DFT results

Task: estimate the DFT-r2SCAN result for Bi1 Fe2 O8 Sb1 (Immm) (remark: not the ground state).
Answer: density of electronic states g(E) within roughly 0.4 eV on either side of the Fermi level 0.079 states/eV per atom, spin polarisation of the electronic states near the Fermi level 79.45 %, highest Γ-point phonon frequency of the simulation cell 712.5 1/cm and largest on-site spin moment 4.090 Bohr magnetons

Q: What does PET-OMat-S (machine-learned potential) give for Hg4 S3 Te1 (Pmn21)?
A: The formation energy from the elements is -0.12 eV/atom.

Q: What does DFT-HSE06 give for Be2Pb2P3Sb (C2) (on the lattice of Be2Sn2P3Sb)?
A: The calculated bandgap energy is 0.00 eV.

Task: estimate the DFT (LDA) result for F6 Hg1 Si1 (R-3).
Answer: calculated bandgap energy 2.90 eV

Task: estimate the DFT-PBEsol result for CdNb2O6 (C2/m).
Answer: formation energy from the elements -2.39 eV/atom

Q: What does PET-OMAD-S+D3(BJ) (machine-learned potential) give for Cd1 Mg1 O4 Zn2 (Pmm2)?
A: The G_VRH is 31.34 GPa, the modulus of elasticity (Hill average) is 87.02 GPa, the Hill-averaged Poisson ratio is 0.388, the longitudinal acoustic velocity (polycrystalline average) is 5.590 km s⁻¹, the speed of sound (shear waves, polycrystal) is 2.388 km s⁻¹ and the Debye temperature (elastic) is 346.1 K.

Task: estimate the DFT-PBEsol result for Ba3 Ca1 (Fm-3m).
Answer: electron-phonon coupling constant λ 0.521 and 300 K electron mean free path 3.632 nm

Q: What does DFT-r2SCAN give for Cl2 Li1 Rb1 (P4/nmm) (+2.4% uniaxial strain along [001]) (remark: without LO-TO splitting)?
A: The top zone-centre optical mode is 379 1/cm.

Q: What does DFT-r2SCAN give for Ba1 Ca1 Ge2 Zn2 (P-3m1)?
A: The formation energy from the elements is -0.61 eV/atom.

Q: What does r²SCAN+rVV10 give for Al2 Se4 Zn1 (P-42m)?
A: The average volume per atom is 23.6 A^3/atom.
Experiment gives Al2 Se4 Zn1 (I-4) a volume of 23.58 Å³/atom (diffraction).

Q: What does DFT-HSE06 give for Ag1 Au1 Ca1 Mg1 (Cm)?
A: The average volume per atom is 23.0 A^3/atom.

Q: What does r²SCAN+D3(BJ)-ATM give for Na2Li2SnO4 (C2/m) (remark: doubtful: it includes the strain energy of another functional's geometry)?
A: The formation energy from the elements is -1.96 eV/atom.